Computed values

r²SCAN+rVV10 run on monoclinic FeSb2Se4 [C2/m] finished: formation enthalpy = -0.28 eV atom⁻¹
r2SCAN run on orthorhombic Cu6BaO8 [Cmmm] finished: formation enthalpy = -1.02 eV atom⁻¹
r²SCAN+U run on tetragonal Cr2RbF6 [I-4m2] finished: highest magnetic moment on any atom = 3.12 Bohr magnetons, magnetization = 0.00 T, energy advantage of parallel spin alignment over the best alternative arrangement = -16 meV per magnetic atom
r²SCAN+rVV10 run on orthorhombic Ag2Cs3O4 [Cmcm] finished: ρ_calc = 5.66 g/cc, crystal binding energy relative to isolated atoms = 3.18 eV atom⁻¹
r²SCAN+rVV10 run on TlCrSnS4 [Pm] finished: net magnetization = 0.00 Bohr magnetons per atom
r2SCAN run on Li2BaF4 [P2] finished: net magnetization = 0.00 Bohr magnetons per atom
r2SCAN run on PaHfRh2 [Fm-3m] finished: mean atomic volume = 18.9 Å3/atom
PBE run on delta-CuTi [P4/mmm] finished: formation enthalpy = -0.05 eV atom⁻¹ [experiment: CuTi (P4/nmm): formation enthalpy -0.115 eV/atom (powder, calorimetry)]
r²SCAN+U run on Fe3TaO6 [P1] finished: ρ_calc = 6.70 g/cc, signed distance to the hull of all other phases (positive above) = 14 meV/atom
HSEsol run on orthorhombic SnIn3TeBr3 [Pmm2] finished: mean atomic volume = 30.5 Å3/atom
r2SCAN run on KGd4N4F [I4/m] finished: highest magnetic moment on any atom = 6.88 Bohr magnetons, magnetization = 2.02 T, energy advantage of parallel spin alignment over the best alternative arrangement = 2 meV per magnetic atom
r2SCAN run on orthorhombic Fe2GeN3 [Cmc21] finished: mean atomic volume = 11.3 Å3/atom
PBE run on ullmannite-type IrBiSe finished: calculated energy gap = 0.49 eV
r²SCAN+D4 run on orthorhombic RhO2H [P212121] finished: net magnetization = 0.00 Bohr magnetons per atom
PBE run on tetragonal Ti5ON4 [I4/mmm] finished: bulk elastic modulus = 263 GPa
r2SCAN run on VOsBe [Pnma] finished: mean atomic volume = 12.0 Å3/atom